First-principles data

| Compound | Symmetry | Case | Theory | Remark | Result | experiment |
|---|---|---|---|---|---|---|
| monoclinic Mg5Cd24SnSe30 | C2 | - | HSEsol | - | volume 27.8 Å³/atom | - |
| monoclinic Sn3V4O16 | C2/m | - | r2SCAN | - | net moment 0.00 μB/atom | - |
| cubic Pt7Zn(110) surface | Fm-3m | - | r2SCAN | - | work function 5.20 eV | - |
| orthorhombic Na2O2 | Cmce | ion: H, by: interstitial, directions: 3 | a learned potential (on structures that it relaxed and DFT didn't) | - | migration barrier for interstitial H in all three directions, by a learned potential 0.63 eV | - |
| ZrRe12Tc12Ge4 | I-43m | - | r2SCAN | - | density 14.46 g/cm³; energy above competing phases 111 meV/atom; cohesive energy 6.45 eV/atom; states at Fermi level 0.66 per eV per atom | - |
| orthorhombic BiSbO2F2 | Pnma | - | r²SCAN+rVV10 | - | volume 14.3 Å³/atom | - |
| monoclinic Ag2Ga2TeSe3 | C2 | - | r²SCAN+rVV10 | - | volume 25.8 Å³/atom | - |
| monoclinic Na17BaMg18RhBi17 | Cm | - | r²SCAN+rVV10 | - | shear modulus 15 GPa; Young's modulus 38 GPa | - |
| tetragonal Mo3As | I-42m | - | r2SCAN | - | density 9.80 g/cm³; energy above competing phases 143 meV/atom; cohesive energy 4.96 eV/atom; states at Fermi level 0.79 per eV per atom | - |
| Lu6Nb3C8 | P1 | - | r2SCAN | - | largest atomic moment 0.02 μB; magnetisation 0.04 T; size of the spin polarisation at Fermi level 54 % | - |
| GaAlAs2 | P63mc | - | HSE06 with spin-orbit coupling where it matters, averaged at 300 K, over all directions | - | mean hole mass in HSE06 0.53 mₑ | - |
| Sr3TeSe2 | Immm | - | r²SCAN+rVV10 | - | density 4.66 g/cm³; energy above competing phases 22 meV/atom; cohesive energy 4.54 eV/atom | - |
| beta-SnS | - | - | HSE06 | - | calculated band gap 0.63 eV | SnS (orthorhombic layered, Pnma): band gap = 1.15 eV (80 K, optical absorption) |
| Mg2SiSe4 | Pnma | - | r²SCAN+rVV10 | - | volume 23.1 Å³/atom | - |
| tetragonal ZnAl2Te4 | I-4 | - | r²SCAN+rVV10 | - | shear modulus 23 GPa; Young's modulus 56 GPa | - |
| monoclinic Mg5Zn4O9 | C2/m | - | r2SCAN | - | binding energy of a hydrogen-like donor 25.26 meV; orbital radius of a hydrogen-like donor 19.3 Å; static permittivity that screens a point charge 14.7 | - |
| monoclinic NdTa3O9 | P21/m | - | r2SCAN | 4f moments left out | net moment 0.00 μB/atom | - |
| orthorhombic Ta4Ga2C | Pbam | - | r2SCAN | - | volume 15.7 Å³/atom | - |
| Ti5TaPd8 | P4mm | no spin | r2SCAN | - | energy of formation -0.54 eV/atom | - |
| hexagonal Lu2ZrN3 | P63/mmc | - | r2SCAN | - | shear modulus 151 GPa; Young's modulus 365 GPa | - |
| tetragonal In2SnTe | I-42d | - | r²SCANh | - | calculated least direct gap 0.45 eV; density 5.46 g/cm³; energy above competing phases -4 meV/atom | - |
| tetragonal NdCo9Si4(100) surface | I4/mcm | - | r2SCAN | - | work function 3.76 eV | - |
| rossite CaV2O6·4H2O | - | - | r2SCAN | - | density 2.47 g/cm³; energy above competing phases 4 meV/atom; cohesive energy 4.59 eV/atom | density = 2.45 g/cm³ (rossite) |
| Ba10Ca4MnMo5O30 | I4/m | - | r²SCAN+U | - | volume 14.6 Å³/atom | - |